r2SCAN run on ZnSnO3 (zinc tin trioxide) (R32, No. 155) finished: cell volume per atom = 11.4 Å3/atom
rev-vdW-DF2 run on La2GeI2 (R-3m, No. 166) finished: electron band mass = 0.36 m_0
r²SCAN+rVV10 run on ordered NaMnP0.25As0.75 (Pmm2, No. 25) finished: net spin moment = 0.80 μB per atom
PBEsol run on Sr5Hg4Al (P4/mmm, No. 123) (remark: doubtful) finished: cell volume per atom = 30.2 Å3/atom
RPBE run on InGaAlP3 (Cm, No. 8), under uniaxial strain of -4.5% in the [010] direction (remark: doubtful) finished: electron band mass = 0.34 m_0
PBEsol run on La5Sn3 (P63/mcm), on the lattice of Th5Sn3 (remark: doubtful: the average over energy may be far from the value at the Fermi level itself, and can even change the other way) finished: density of states within about 0.4 eV of the Fermi energy = 1.202 states/eV per atom
LDA run on In2B3N5 (C2, No. 5) (remark: doubtful: it relaxed to a cell whose proportions differ from the given one's by over 8%) finished: electron band mass = 0.54 m_0
PBE run on AgGaO2 (silver gallate) (P3m1, No. 156) finished: cell volume per atom = 14.0 Å3/atom [expt.: AgGaO2 (Pna21): volume 13.59 Å³/atom (293 K, diffraction)]
r2SCAN run on Ti4Ta3VC8 (C2/m, No. 12), +2.4% axial strain along [001] at fixed cross-section finished: computed energy gap = 0.00 eV
PBEsol run on RbP3C5 (Amm2), on the lattice of RbB3C5 finished: density of states within about 0.2 eV of the Fermi energy = 0.287 states/eV per atom
GLLB-SC run on InScNP (P3m1), +2.25% biaxial strain in the (0001) plane finished: computed energy gap = 2.05 eV
PBE run on zinc-blende aluminum monophosphide, under uniaxial strain of +3% in the [001] direction finished: static relative permittivity = 10.5 [expt.: unstrained AlP (F-43m): static permittivity 9.8 (300 K)]
HSE06@PBE run on ordered MoS0.75SeTe0.25 (Pm, No. 6), under uniaxial strain of -0.5% in the [010] direction finished: computed energy gap = 1.01 eV
HSEsol run on Mg2CrSeO8 (Amm2), on the lattice of Mg2CrMoO8 finished: computed energy gap = 3.84 eV
PBEsol run on ScCrC2 (P63/mmc) finished: unit-cell parameter a = 3.217 Å, c-axis length = 8.964 Å, crystallographic density Dx = 5.001 g cm⁻³, average nearest-neighbor distance = 1.859 Å
LAK run on Y2AgGa (P4/mmm, No. 123), at 1.5 GPa finished: density of states within about 0.2 eV of the Fermi energy = 0.580 states/eV per atom, average vF = 4.110 10⁵ m/s